Computed values

Zr₂VSe₆ (P3̄1m) was studied in DFT-LDA, where its magnetic moment equals 0.13 μ_B/atom.
Within HSE06 hybrid DFT, HgMn₃Te₄ (P1) (uniaxial strain ∥ [010]: -1.5%) is found to have a magnetic moment of 0.00 μ_B/atom.
Experiment gives unstrained GaCo2Hf (Fm-3m) a saturation moment per atom of 0.15 μB. L21 GaCo₂Hf (under uniaxial strain of -3% in the [111] direction, other dimensions fixed) was studied in AM05, where its magnetic moment equals 0.22 μ_B/atom.
Within HSEsol, FePt2Ni (P4/mmm) (-2.25% uniaxial strain along [001], other dimensions held) is found to have a magnetic moment of 1.41 μ_B/atom.